DFT results

PBE+D3(BJ) run on tetragonal SnZnO₂ in P4mm, at 2 GPa finished: cell volume per atom = 14.8 A^3/atom
PBE run on rhombohedral chromium(III) selenide finished: cell volume per atom = 20.5 A^3/atom [experiment: volume 19.49 Å³/atom (diffraction)]
PET-MAD-S 1.6 (machine-learned potential) run on wurtzite ZnO in P63mc finished: cell volume per atom = 11.8 A^3/atom [experiment: volume 11.90 Å³/atom (293 K, diffraction)]
r2SCAN run on rhombohedral NaBiTi₂O₆ (sodium bismuth titanate) in R3 finished: cell volume per atom = 11.8 A^3/atom
EAM (force field) run on L12 TaCo₃ in Pm-3m, biaxial ε_∥ = +3%, (111) plane finished: cell volume per atom = 12.8 A^3/atom [experiment: unstrained TaCo3 (Pm-3m): volume 12.36 Å³/atom (diffraction)]
PET-OMat-S (machine-learned potential) run on hexagonal CoPt₂Cu in P-6m2 finished: cell volume per atom = 13.8 A^3/atom
CHGNet 0.3.0 (machine-learned potential) run on tetragonal BaCdAsF in P4/nmm finished: cell volume per atom = 24.6 A^3/atom
optB88-vdW run on trigonal CdGe₂I₆ in P-3m1 finished: cell volume per atom = 37.8 A^3/atom
CHGNet 0.3.0 (machine-learned potential) run on rhombohedral Th₂Co₁₇, uniaxial strain ε = -1.5% along [11-20] finished: cell volume per atom = 12.8 A^3/atom
PBEsol run on C54 titanium digermanide finished: cell volume per atom = 15.5 A^3/atom [experiment: volume 15.97 Å³/atom (diffraction)]
rSCAN run on Au in Im-3m finished: cell volume per atom = 17.6 A^3/atom [experiment: Au (Fm-3m): volume 16.88 Å³/atom (293 K, diffraction)]
PBE run on orthorhombic CaBi₂O₄ in Imma finished: cell volume per atom = 17.5 A^3/atom